DFT results

DD-RSH-CAM predicts that a neutral vacant Sb site (Va_Sb) (9-fold site) in K2NaInSb2 in Cmce (24 atoms/cell) (remark: doubtful) has a calculated maximum bandgap in the neighbourhood of the Fermi energy of 0.589 eV and a calculated HOMO-LUMO gap of 0.589 eV.
GW (G0W0@PBEsol) gives Cl on the I site (Cl_I) in CsCaI3 in R-3c (1 out of 18) (remark: doubtful: the cells may differ in a second way, such as a distortion that only some of them made, so their differences needn't come from the stated change) a calculated maximum bandgap in the neighbourhood of the Fermi energy of 5.829 eV and a calculated HOMO-LUMO gap of 5.829 eV.
HSE06 hybrid DFT gives Co on the Ge site (Co_Ge) in wurtzite-derived MgGeN2 (25% Co substitution) a calculated maximum bandgap in the neighbourhood of the Fermi energy of 2.132 eV, a calculated HOMO-LUMO gap of 2.132 eV, a cell spin magnetic moment of 5 μ_B and a largest atomic spin magnetic moment of 3.071 μ_B. As measured, MgGeN2 (Pna21) has a band gap of 4.28 eV (film, optical transmittance).
HSE06+D3(BJ) predicts that Ti on the Ga site (Ti_Ga) in GaS in R-3m (1 out of 14) (remark: doubtful) has a calculated maximum bandgap in the neighbourhood of the Fermi energy of 1.890 eV. When GaS (3-layer polytype, R-3m) is measured, the band gap is 2.55 eV (film, room-temperature photoluminescence).